Computed values

| crystal | symmetry | system | theory | remark | formation energy [eV per atom] | experimental value |
|---|---|---|---|---|---|---|
| AlPt3 | Cmmm | - | RPA@PBEsol | doubtful: it includes the strain energy of another functional's geometry | -0.6 | AlPt3 (P4/mbm): formation enthalpy -280 kJ/mol (quoted from the de Boer 1988 and Pretorius 1991 compilations) |
| GaCr2C MAX phase | P63/mmc | - | BLYP | - | -0.1 | - |
| CdCs2SbH | P21/m | - | r2SCAN meta-GGA | - | -0.4 | - |
| Ga2Mg | I4/mmm | - | OFR2 | - | 0.0 | Ga2Mg (phase not stated): formation enthalpy -34.2 kJ/mol (referred to solid Mg and solid Ga) |
| InCuPdZr | F-43m | - | LAK | - | -0.5 | - |
| CdZn7S8 | P3m1 | - | HSE06 hybrid DFT | - | -0.9 | - |
| Cd4Se2STe | P1 | P1 ordering, 60% unlike pairs | PET-OMat-S (machine-learned potential) | - | -0.6 | - |
| Y2AsBi | P4/mmm | - | RPA@r2SCAN | - | -1.3 | - |
| Rh2CuAl4 | R-3m | - | vdW-DF | doubtful: it includes the strain energy of another functional's geometry | -0.7 | - |
| Ta2SiGe | Pmmm | - | PET-OMAD-S (machine-learned potential) | - | -0.2 | - |
| BaYCu2Pb2 | P-3m1 | - | GGA-PBEsol | - | -0.4 | - |
| AlPt6Mg5 | Immm | - | HSE06 hybrid DFT | - | -1.0 | - |
| Ti3S4Te2 | P3m1 | - | rev-vdW-DF2 | - | -1.2 | - |
| Cu4RhTa | F-43m | - | r2SCAN meta-GGA | - | -0.1 | - |
| FeMn | C2/m | - | RPA@r2SCAN | doubtful: it includes the strain energy of another functional's geometry | 0.1 | - |
| TiPb2O4 | I4/mmm | - | HSE06 hybrid DFT | - | -1.9 | - |
| NiVHf2Si4 | Pmm2 | - | GGA-PBEsol | - | -0.4 | - |
| NiRu2Nb | P4/mmm | - | DFT-LDA | doubtful: it includes the strain energy of another functional's geometry | -0.2 | - |
| C4H10F4GeS2 | P21/c | - | r2SCAN+D3(BJ) | - | -0.8 | - |
| MgGeO3 | P4mm | - | GGA-PBEsol | doubtful: it includes the strain energy of another functional's geometry | -1.9 | MgGeO3 (phase not stated): formation enthalpy -2.5046 eV/atom (298 K) |
| Cu2SiSe3 | Cc | - | DFT-LDA | doubtful: it includes the strain energy of another functional's geometry | -0.3 | - |
| Sc4In3N7 | I4/mmm | I4/mmm order with 57% unlike pairs | GGA-PBEsol | - | -1.1 | - |
| NbCoMnSi2 | I-4m2 | - | GGA-PBEsol | not the ground state | -0.5 | - |
| ZrScMg | I4mm | - | WC | - | 0.0 | - |